First-principles data

| Crystal | Space group | System | Functional | Remark | Result | experimental value |
|---|---|---|---|---|---|---|
| orthorhombic CuCrTiS4 | Imma, orthorhombic | - | r2SCAN | - | volume per atom 17.5 Å³/atom | - |
| tetragonal Mo9CoB6 | I4/m, tetragonal | - | PBE | - | formation energy -0.38 eV per atom | - |
| monoclinic RuNi3Ge4 | Pm, monoclinic | uniaxially strained by +2.4% along [001] | r2SCAN | - | electronic density of states near the Fermi level (within about 0.2 eV) 0.252 states/eV per atom | - |
| hexagonal Nb2MoN3 | P-6m2, hexagonal | uniaxially strained by -1.5% along [1-100] | r2SCAN | - | average strain perpendicular to the loading direction 0.384 % | - |
| monoclinic HfMoO5 | Cm, monoclinic | Cm site ordering, fraction of unlike pairs = 71% | r2SCAN | doubtful | conduction-band effective mass 2.66 m₀ | - |
| SnGeS2 | Pmc21 | - | HSE06@PBE | - | computed bandgap energy 1.44 eV | - |
| ZrNiAl | P-62m | +1% biaxial strain in the (11-20) plane | PBE | - | out-of-plane strain ε⊥ for the (11-20) orientation -0.949 % | - |
| Pd2TeSe3 | Pc | -4.5% biaxial strain in the (001) plane, other dimensions held | optB86b-vdW | - | electronic density of states near the Fermi level (within about 0.4 eV) 0.537 states/eV per atom | - |
| rhombohedral SiGe | R-3m, rhombohedral | uniaxially strained by -2% along [11-20] | GFN1-xTB (tight binding) | - | volume per atom 23.0 Å³/atom | - |
| NbW | Cmmm | - | PBE | - | lowest optical-branch frequency at the BZ center (negative for an imaginary mode) 163.1 cm-1 | - |
| B1 HfN | - | - | rSCAN | - | volume per atom 11.4 Å³/atom | volume = 11.53 Å³/atom (diffraction) |
| monoclinic BaSrPd4As4 | C2/m, monoclinic | - | r2SCAN | - | electronic density of states near the Fermi level (within about 0.2 eV) 0.435 states/eV per atom | - |